r2SCAN predicts that palladium platinum boride (Pd₂Pt₆B) (#225) has an intraband plasma frequency of 5.58 eV, a Fermi-surface rms average of vF of 3.71 ×10⁵ m/s and a ρ0 × λ of 6.90 ×10⁻¹⁶ Ω m².
r2SCAN gives PdCrGeO₆ (#102) a Pugh ratio (K/G) of 2.31, a speed of sound (longitudinal) of 7.98 km/s, a transverse speed of sound of 4.18 km/s, a mean sound velocity vm of 4.68 km/s, a Debye temperature of 652 K and a minimum phonon thermal conductivity of 2.0 W/mK.
r2SCAN gives SrGe₂F₆ (#15) an average partial charge on strontium by Bader partitioning of 1.76 e, an average partial charge on germanium by Bader partitioning of 1.49 e and an average partial charge on fluorine by Bader partitioning of -0.79 e.
r2SCAN+rVV10 shifted to the HSE06 gap gives rubidium praseodymium promethium telluride (Rb₃PrPm₂Te₆) (#12) a refractive index at 589 nm normal to the ab plane of 2.60, a refractive index at 589 nm for light polarized along b of 2.92 and a refractive index at 589 nm for light polarized along a of 2.92.
r2SCAN gives the Pt-Ta-Ga compound Pt₂TaGa (#123) an imaginary part of the interband dielectric function at 3 eV of 13 and an imaginary part of the interband dielectric function at 5 eV of 11.
r2SCAN+U+rVV10 gives C₄H₁₀CoKN₂O₇ (#13) a V/N of 9.5 Å³/atom. As measured, it has a volume of 9.81 Å³/atom (173 K, diffraction).
r2SCAN predicts that the Mg-Ag-Zn-In compound MgAg₂ZnIn (#156) has a real dielectric function ε1(633 nm) of 5.3 and an imaginary dielectric function ε2(633 nm) of 31.
r2SCAN predicts that NiAuSn2 (P-3m1) has a real dielectric function ε1(633 nm) of -6.4 and an imaginary dielectric function ε2(633 nm) of 20.